Simulation summary

In2B2P3Sb in Cmm2 was studied in PBEsol, where its density of states within about 0.2 eV of the Fermi level equals 0.332 states/eV per atom.
Within PBE, PtFe intermetallic in Pm-3m (external pressure of 7.5 GPa) is found to have a density of states within about 0.2 eV of the Fermi level of 1.302 states/eV per atom, a spin polarisation near the Fermi level of -80.89 % and a largest spin moment on one atom of 2.939 μB. Experimentally, PtFe (P4/mmm) at ambient pressure has an ordered moment of 2.8 μB (for Fe).
Within r²SCAN+rVV10, TaSTe in R3m is found to have a density of states within about 0.2 eV of the Fermi level of 0.924 states/eV per atom and a mean Fermi velocity of 2.186 10⁵ m/s.
Within LDA, CdSnS<sub>2</sub> (cadmium tin sulfide) in P4mm (external pressure of 2 GPa) (remark: doubtful) is found to have a density of states within about 0.2 eV of the Fermi level of 0.240 states/eV per atom.
TiMoCN in R3m (fixed TiZrCN cell) was studied in revTPSS, where its density of states within about 0.2 eV of the Fermi level equals 0.455 states/eV per atom and its mean Fermi velocity equals 4.403 10⁵ m/s.
Within r2SCAN, RuRh<sub>3</sub> intermetallic in P6<sub>3</sub>/mmc is found to have a density of states within about 0.2 eV of the Fermi level of 1.429 states/eV per atom.
PbPt<sub>3</sub>S<sub>4</sub> (lead platinum sulfide) in Pmmm was studied in MS2, where its density of states within about 0.2 eV of the Fermi level equals 0.413 states/eV per atom.
Within PBE, W<sub>2</sub>Cu<sub>3</sub>Co<sub>3</sub> intermetallic in Amm2 is found to have a density of states within about 0.2 eV of the Fermi level of 0.874 states/eV per atom.
Cr2GaC MAX phase in P63/mmc (+3% uniaxial strain along [1-100]) was studied in r²SCAN+rVV10, where its density of states within about 0.2 eV of the Fermi level equals 0.763 states/eV per atom.
Within PBE+SOC, VRuSi (vanadium ruthenium silicide) in F-43m is found to have a density of states within about 0.2 eV of the Fermi level of 1.523 states/eV per atom and a mean Fermi velocity of 2.215 10⁵ m/s.
HfCu<sub>2</sub>Al intermetallic in P4mm was studied in r2SCAN, where its density of states within about 0.2 eV of the Fermi level equals 0.478 states/eV per atom and its mean Fermi velocity equals 4.925 10⁵ m/s.
Cu3Ni3In2Sb2 in Pmm2 was studied in LDA, where its density of states within about 0.2 eV of the Fermi level equals 0.374 states/eV per atom.
MoAg in Cmmm was studied in PBEsol, where its density of states within about 0.2 eV of the Fermi level equals 0.653 states/eV per atom and its mean Fermi velocity equals 5.915 10⁵ m/s.
Within LAK, ZrTiPb<sub>2</sub> intermetallic in Pmma (+3% [100] uniaxial strain) is found to have a density of states within about 0.2 eV of the Fermi level of 0.395 states/eV per atom.
Within PBEsol, TaTi<sub>3</sub>Si<sub>4</sub> (tantalum titanium silicide) in Pm is found to have a density of states within about 0.2 eV of the Fermi level of 0.480 states/eV per atom.
Within SCAN, LiPtCd<sub>2</sub> intermetallic in Fm-3m (fixed LiPtGa<sub>2</sub> cell) is found to have a density of states within about 0.2 eV of the Fermi level of 0.256 states/eV per atom and a mean Fermi velocity of 12.38 10⁵ m/s.